DFT results

[r²SCAN+D3(BJ)] In₄P₂AsSb (P3m1, trigonal): theoretical band gap = 0.00 eV
[r²SCAN+rVV10] W₂VSnSe₈ (P3m1, trigonal): theoretical band gap = 0.00 eV
[DFT-HSE06] Sc2InGaO6 (R3), +1.5% uniaxial strain along [11-20], other dimensions held: theoretical band gap = 4.74 eV
[DFT-HSE06] MgZnTiO4 (Cm): theoretical band gap = 4.07 eV
[DFT (LDA)] Ba₂SOCl₂ (C2, monoclinic): theoretical band gap = 1.95 eV
[DFT-HSE06] Na4Co7O16 (P21): theoretical band gap = 1.66 eV
[M05-2X] GaBP₂ (P4̄m2, tetragonal), at the lattice parameters of GaBAs₂: theoretical band gap = 3.82 eV
[GW (G0W0@PBEsol)] CuAu-ordered InGaP₂ (P4̄m2, tetragonal), ε_biax = +1.2% in the (001) plane: theoretical band gap = 1.53 eV [experiment: unstrained Ga0.5In0.5P (alloy, F-43m): band gap 1.9 eV (298 K, direct, random alloy (disordered Ga/In))]
[DFT-r2SCAN] Ta7Ni (Im-3m): theoretical band gap = 0.00 eV
[PBE0] MgPb₃Sn₂S₆ (P3m1, trigonal), ε_biax = -1% in the (0001) plane (remark: doubtful: the step to a band edge, which was taken from another method's bands, may not hold here): theoretical band gap = 0.68 eV
[DFT-PBEsol] Ta₃NbCo₈Ga₄ (Pm3̄m, cubic), opposite spins on successive (001) layers: theoretical band gap = 0.00 eV
[DFT-HSE06] Zn₄S₃Se (P4̄m2, tetragonal): theoretical band gap = 3.09 eV
[DFT-HSE06] chalcopyrite CuGaSe2 (I-42d), +1.6% biaxial strain in the (110) plane, other dimensions held: theoretical band gap = 1.30 eV [experiment: unstrained CuGaSe2 (I-42d): band gap 1.68 eV (bulk)]
[MS1] Ca₃Hg₃As₂Sb (P6̄2m, hexagonal): theoretical band gap = 0.00 eV
[HSE06+D3] CClN (I4mm, tetragonal), pressure: 2 GPa: theoretical band gap = 6.48 eV
[DFT (LDA)] Mg2AgF5 (Cmcm), +2% biaxial strain in the (001) plane, other dimensions held: theoretical band gap = 1.88 eV
[LDA (VWN)] LuPt2Al (Fm-3m): theoretical band gap = 0.00 eV
[optB88-vdW] Pd₈TeS (P4̄, tetragonal), +3% shear, axes [110] and [001]: theoretical band gap = 0.00 eV
[AM05] Mn₅V₃ (Cmmm, orthorhombic), at the lattice parameters of Mo₅V₃ (remark: doubtful): theoretical band gap = 0.00 eV
[TASK] Cs₂LiYI₆ (Fm3̄m, cubic), under uniaxial strain of +1% in the [110] direction: theoretical band gap = 4.34 eV
[DFT (LDA)] Ru₅Co₃PtNi (P4mm, tetragonal): theoretical band gap = 0.00 eV
[GW (G0W0@PBE)] alpha-trilithium nitride, ε_biax = +2% in the (0001) plane: theoretical band gap = 1.72 eV [experiment: unstrained Li3N (hexagonal alpha-Li3N, P6/mmm): band gap 2.18 eV (single crystal, optical measurement)]
[DFT-HSE06] Fe3Cu (Cmcm): theoretical band gap = 0.00 eV
[DFT-HSE06] LaAuZn (Pnma): theoretical band gap = 0.00 eV